Calculated properties

trigonal Sn2Ni4Mg3 (P-3m1, No. 164) was studied in r2SCAN meta-GGA, where its unscreened free-electron (Drude) plasma energy equals 5.06 eV, its lowest unscreened intraband plasma energy over electric-field directions equals 3.65 eV, its position of the lowest plasmon resonance equals 14.97 eV, its total solar absorptance of an opaque surface equals 43 %, its luminous transmittance T_lum for a 10 nm thin film equals 29 % and its energy width ΔE of the hyperbolic window equals 0.00 eV.
monoclinic AlFe3 (P2/m, No. 10) was studied in r2SCAN meta-GGA, where its lightness in the CIE L*a*b* color space equals 79, its CIELAB a* equals 0.00, its CIE 1976 b* coordinate equals 4 and its C* value in CIELAB color space equals 4.
rhombohedral Cu6Ge (R-3m, No. 166) was studied in r2SCAN meta-GGA, where its distance between nearest copper atoms equals 2.42 Å and its shortest Cu–Ge distance equals 2.50 Å.
Within r²SCAN+rVV10, orthorhombic InLuBa2S5 (Cmc2_1, No. 36) is found to have a centroid of the occupied In 5s PDOS (E_VBM = 0) of -6.22 eV, an In 5p orbital occupancy per atom of 1.6, a S 3p orbital occupancy per atom of 5.0 and a centroid of the occupied S 3p PDOS (E_VBM = 0) of -1.58 eV.
Within r2SCAN meta-GGA, tetragonal AgCu3Sc4 (P4/mmm, No. 123) is found to have a modulus of elasticity in shear of 41.7 GPa, a Young's modulus of 109 GPa, a Poisson ratio of 0.31, a density ρ of 5.61 g/cm^3, a hydrostatic bulk modulus of 93.7 GPa and an elastic anisotropy index Aᵁ of 0.26.
triclinic Co2YBaO5 (P1, No. 1) was studied in r²SCAN+U, where its formation enthalpy equals -2.38 eV per atom. In the lab, Co2YBaO5 (P4/mmm) shows a formation enthalpy of -2044 kJ/mol (with 5.018 oxygen atoms per formula unit, at 298 K, by solution calorimetry).
B19 TiPt (Pmma) was studied in r2SCAN meta-GGA, where its average titanium spin moment with its induced spin polarisation included equals 0.39 μB.
Within r2SCAN meta-GGA, Hf2PTe (P63/mmc) is found to have a K_0 of 113 GPa.